CuAuIn2S4 (space group I-4)
functional: PBEsol
remark: without LO-TO splitting
highest zone-center phonon: 316 cm⁻¹

trigonal Sn3S4Se2 (space group P3m1, trigonal)
functional: rVV10
electron effective mass: 0.33 electron masses

RhSi2 (space group Fm-3m)
functional: WC
formation energy: -0.52 eV per atom

K2HgBr2Cl2 (space group C2/m)
functional: r²SCAN+D3(BJ)-ATM
mean electronic relative permittivity: 3.091
long-wavelength refractive index (mean over directions): 1.758

triclinic Nb2MoO8 (space group P1, triclinic), +2.4% biaxial strain parallel to (001)
functional: LDA
energy relative to the unstrained cell: 12.13 meV/atom
mean in-plane stress, positive in tension: 5.557 GPa

tetragonal Ti2ZnSn (space group I4/mmm, tetragonal)
functional: mBEEF
computed band gap: 0.00 eV

orthorhombic Al2Cu (space group Pmmm, orthorhombic)
functional: r²SCAN-L
remark: doubtful: it relaxed to a cell whose proportions differ from the given one's by over 8%
density of states within about 0.2 eV of the Fermi level: 0.336 states/eV per atom

rhombohedral K4STe (space group R-3m, rhombohedral)
functional: PET-OMat-S (machine-learned potential)
volume: 40.4 Å³ per atom

SrAl2O4 (space group Pnma), at 10 GPa
functional: PBEsol
computed smallest direct gap: 4.537 eV
measured: SrAl2O4 (P21) at ambient pressure: band gap 6.5 eV

monoclinic Fe8Co3Ni (space group C2/m, monoclinic)
functional: MEAM (force field)
volume: 11.6 Å³ per atom

monoclinic selenium (space group C2/m, monoclinic), P = 2 GPa
functional: HSE06+D3(BJ)
computed band gap: 0.00 eV
measured: Se (grey (trigonal), P3121) at ambient pressure: band gap 1.8 eV

monoclinic SiGe3S4 (space group Cm, monoclinic)
functional: LDA
volume: 21.8 Å³ per atom